When a (100) thin film of Y₂IrSi₂ (thickness ≈ 13 Å, indices referred to the ordered cell, Sc substituted for the outermost Y) is calculated with DFT (PBEsol), the average nearest-neighbour interatomic distance is 2.609 Å, the vertical distance between the top and bottom atoms is 11.77 Å and the distance from a substituted site to the nearest host atom in the film is 2.761 Å.
When the (10-10) surface of Ba2Au6Ge3 [P-62m] (20.5 Å film) is calculated with HSE06 hybrid DFT, the computed energy gap is 0.00 eV.
We ran DFT-LDA on an Al dopant on a Pt site in fluorite-type PtSn₂ (1 in every 8 substituted) (remark: doubtful: it includes the strain energy of another functional's geometry) and found that its energy of substitution is 1.93 eV.
We ran HSE06 hybrid DFT on Pt₅Pd₃ [R-3m, rhombohedral] and found that its electronic density of states near the Fermi level (within about 0.4 eV) is 1.230 states/eV per atom.
We ran DFT (PBEsol) on the (100) face of PdAgF₄ [C2/m, monoclinic] (film thickness 10.7 Å) and found that its electronic density of states near the Fermi level (within about 0.2 eV) is 0.346 states/eV per atom.
We ran DFT-LDA on the (110) face of FeCoSb₄ [P2/m, monoclinic] (film thickness 5.6 Å) and found that its work function φ is 4.37 eV.
We ran r2SCAN meta-GGA on the (0001) face of D024 TiPt₃ [P6₃/mmc, hexagonal] (film thickness 4.5 Å) and found that its work function φ is 5.44 eV. When TiPt3 (Pm-3m) is measured, the work function is 5.02 eV (single crystal, (111) face, ultraviolet photoelectron spectroscopy).
When Al2SnI2Br4 [P1] is calculated with PET-OMAD-S+D3(BJ) (machine-learned potential), the V/N is 31.7 A^3/atom.
When BeSiP₂ [I-42d, tetragonal] is calculated with r2SCAN0, the computed energy gap is 2.66 eV.
When the (100) face of NaLi₂AgI₄ [I-42m, tetragonal] (film thickness 13.2 Å) is calculated with HSE06 hybrid DFT, the IP is 6.68 eV.
When the (010) surface of Ba2AuN2 [C2/c] (8.5 Å film) is calculated with r2SCAN+D4 (remark: doubtful: the gap is so narrow that the bands may be crossed or inverted), the computed minimum vertical band gap is 0.092 eV.
When BeHgS₂ [Pmn2₁, orthorhombic] is calculated with DFT (PBEsol), the transverse sound velocity vt of the polycrystalline aggregate is 2.306 km s⁻¹ and the elastic-constant Debye temperature TD is 288.2 K.